Q: What does GFN1-xTB (tight binding) give for In3P2As (I-4m2)?
A: The K0 is 62 GPa.

Q: What does PET-MAD-S 1.6 (machine-learned potential) give for Al3PAsSb (P3m1)?
A: The K0 is 64 GPa.

Task: estimate the DFT-PBE result for LaS (lanthanum monosulphide) (Fm-3m) (lattice fixed to that of LuS).
Answer: K0 226 GPa
When unstrained LaS (fcc, Fm-3m) is measured, the bulk modulus is 83 GPa.

Q: What does PET-MAD-S 1.6+D3(BJ) (machine-learned potential) give for Zn2PI (R3m)?
A: The K0 is 38 GPa.

Q: What does PBE+D3(BJ) give for wurtzite indium monophosphide (P6_3mc)?
A: The K0 is 64 GPa.
In experiments on InP (F-43m), the bulk modulus is 72.5 GPa.

Task: estimate the DFT-PBEsol result for Ba4GeBr4 (P-43m).
Answer: K0 22 GPa

Q: What does MACE-MPA-0 (machine-learned potential) give for FeGeSSe (Pmc2_1) (remark: not the ground state)?
A: The K0 is 39 GPa.

Task: estimate the rigid-ion Morse (force field) result for rutile (titanium(IV) oxide).
Answer: K0 227 GPa
Experimentally, it has a bulk modulus of 213 GPa (Hill average of measured elastic constants).